At the PBE level, AgKCsSbCl₆ [#216] shows a ⟨ε_∞⟩ of 4.283, a direction-averaged n(0) of 2.070 and a birefringence Δn (n_e − n_o) of 0.000.
At the PBEsol level, SnSi₃O₈ [#3] shows a bulk elastic modulus of 272 GPa.
According to r2SCAN, PtSnTe₄(100) [#12] (slab thickness = 21.9 Å) has a mean density of states in a window of roughly ±0.2 eV centred on E_F of 0.349 states/eV per atom.
At the PET-OMat-S (machine-learned potential) level, the (110) surface of PdNiGeSi [Pmm2] (9.3 Å film) shows a specific surface energy of 0.69 J m⁻².
According to MACE-MPA-0+D3(BJ) (machine-learned potential), GeSn3O8 [P3] has an average volume per atom of 22.5 Å^3/atom.
According to PBEsol, the (100) surface of Cd5S3Se2 [I-4m2] (4.2 Å film) has a computed smallest valence-to-conduction band gap at the same k-point of 1.891 eV.
At the PBE level, a neutral Li interstitial (Liᵢ) in InAl₃P₄ [#215] (32 atoms per supercell, pure elements as reference) (remark: doubtful: it includes the strain energy of another functional's geometry) shows a formation energy of 0.54 eV.
According to PET-OMat-S (machine-learned potential), TaVO₄ [#65] has an average volume per atom of 11.5 Å^3/atom.
According to Buckingham (force field), titanium(IV) oxide [#62] has an average volume per atom of 17.1 Å^3/atom. As measured, TiO2 (P42/mnm) has a volume of 10.39 Å³/atom (diffraction).
At the GLLB-SC level, a 2D sheet of ZrHfSe₄ [#12] (2L) (remark: doubtful) shows an effective mass of electrons of 0.36 m0.
At the PBE+D3 level, the (100) surface of GaAlSb2 [P-4m2] (15.2 Å film) shows an electron affinity χ of 4.13 eV.
According to LDA, CdI2-type platinum(IV) selenide (-2% biaxial strain in the (0001) plane) has a mean density of states in a window of roughly ±0.4 eV centred on E_F of 0.265 states/eV per atom.
According to AM05, a neutral Co vacancy (V_Co) in NiCoSi₄ [#166] (supercell of 24 atoms) has a mean density of states in a window of roughly ±0.4 eV centred on E_F of 0.245 states/eV per atom.
At the r2SCAN level, AlZr₂N [#194] shows a mean density of states in a window of roughly ±0.4 eV centred on E_F of 0.366 states/eV per atom.
According to PET-OMat-S (machine-learned potential), elemental silicon has a Γ-point frequency of the computational cell's topmost phonon branch of 506.4 cm⁻¹.
At the PBE level, a neutral I vacancy (V_I) in RbCs₃Br₂I₂ [#166] (supercell of 32 atoms) shows a net spin magnetic moment per cell of 0.927 μ_B and a largest local magnetic moment (spin contribution) of 0.010 μ_B.